Simulation summary

Task: estimate the r²SCAN+rVV10 result for ordered Mg0.5Zn0.5Se (#122).
Answer: atomic volume 24 Å³/atom

Q: What does r²SCAN+rVV10 give for CdSn2As2 (#166)?
A: The atomic volume is 24 Å³/atom.

Q: What does r²SCAN give for zinc orthovanadate (#64)?
A: The atomic volume is 11 Å³/atom.

Q: What does r²SCAN give for a disordered solid solution of BaxCa1−xMoO4 (x = 0.25) (#88)?
A: The atomic volume is 14 Å³/atom.

Task: estimate the r²SCAN result for a disordered solid solution of (InxGd1−x)2O3 (x = 0.625) (#206).
Answer: atomic volume 14 Å³/atom

Task: estimate the r²SCAN result for strontium metavanadate (#62).
Answer: atomic volume 12 Å³/atom
Measurements on it find a volume of 12.49 Å³/atom (diffraction).

Q: What does r²SCAN+rVV10 give for Tl2AgBr2Cl (#36)?
A: The atomic volume is 31 Å³/atom.

Q: What does r²SCAN+rVV10 give for ordered CaI0.5Br1.5 (#166)?
A: The atomic volume is 35 Å³/atom.

Q: What does r²SCAN give for Ba12V4O19 (C2/m)?
A: The atomic volume is 18 Å³/atom.

Task: estimate the r²SCAN result for CaNb2O3(PO4)2 (C2/c).
Answer: atomic volume 13 Å³/atom

Task: estimate the r²SCAN+rVV10 result for indium monotelluride (#12).
Answer: atomic volume 35 Å³/atom
As measured, InTe (Fm-3m) has a volume of 29.22 Å³/atom (diffraction).

Q: What does r²SCAN give for a random alloy of Sc0.9In0.1NbO4 (P2/c)?
A: The atomic volume is 12 Å³/atom.

Q: What does r²SCAN give for RbZn2(HPO4)(PO4) (#2)?
A: The atomic volume is 15 Å³/atom.
As measured, it has a volume of 14.92 Å³/atom (298 K, diffraction).

Q: What does r²SCAN give for a disordered solid solution of LaCuxGa1−xO3 (x = 0.875) (#167)?
A: The atomic volume is 12 Å³/atom.

Q: What does r²SCAN+U+rVV10 give for CoSnBr6 (C2/c)?
A: The atomic volume is 29 Å³/atom.

Q: What does r²SCAN+rVV10 give for rhombohedral bismuth telluride?
A: The atomic volume is 35 Å³/atom.
When it is measured, the volume is 33.95 Å³/atom (diffraction).

Q: What does r²SCAN+rVV10 give for vanadium pentoxide (#14)?
A: The atomic volume is 12 Å³/atom.
In experiments on V2O5 (Pmmn), the volume is 12.65 Å³/atom (diffraction).

Task: estimate the r²SCAN result for a disordered solid solution of GexSi1−xO2 (x = 0.619) (#136).
Answer: atomic volume 9 Å³/atom

Task: estimate the r²SCAN result for silica (#72).
Answer: atomic volume 13 Å³/atom
Experiment gives SiO2 (P3221) a volume of 13.03 Å³/atom (diffraction).

Q: What does r²SCAN+rVV10 give for Nb2PdSe2S4 (#12)?
A: The atomic volume is 21 Å³/atom.

Q: What does r²SCAN give for a disordered solid solution of (VxSb1−x)2O5 (x = 0.75) (#15)?
A: The atomic volume is 11 Å³/atom.

Q: What does r²SCAN+rVV10 give for a disordered solid solution of In2Se2.778O0.222 (#169)?
A: The atomic volume is 28 Å³/atom.

Q: What does r²SCAN give for a disordered solid solution of ZrxY1−xIrSi (x = 0.25) (#62)?
A: The atomic volume is 17 Å³/atom.

Task: estimate the r²SCAN result for spinel zinc aluminum selenide.
Answer: atomic volume 21 Å³/atom
As measured, ZnAl2Se4 (I-4) has a volume of 23.58 Å³/atom (diffraction).

Q: What does r²SCAN give for YbCd (#221)?
A: The atomic volume is 26 Å³/atom.

Task: estimate the r²SCAN+rVV10 result for ordered MgTe0.25Se0.75 (#160).
Answer: atomic volume 28 Å³/atom

Q: What does r²SCAN give for YPd (Cmcm)?
A: The atomic volume is 22 Å³/atom.

Task: estimate the r²SCAN+rVV10 result for CrTeCl (#156).
Answer: atomic volume 24 Å³/atom

Task: estimate the r²SCAN result for a disordered solid solution of CrxTi1−xN (x = 0.5) (#225).
Answer: atomic volume 9 Å³/atom

Q: What does r²SCAN+rVV10 give for Ba2YGaTe5 (#36)?
A: The atomic volume is 35 Å³/atom.
As measured, it has a volume of 34.73 Å³/atom (153 K, diffraction).

Q: What does r²SCAN+rVV10 give for GdYCBr2 (#156)?
A: The atomic volume is 24 Å³/atom.

Q: What does r²SCAN give for Sr3Al2O6 (I4/mmm)?
A: The atomic volume is 13 Å³/atom.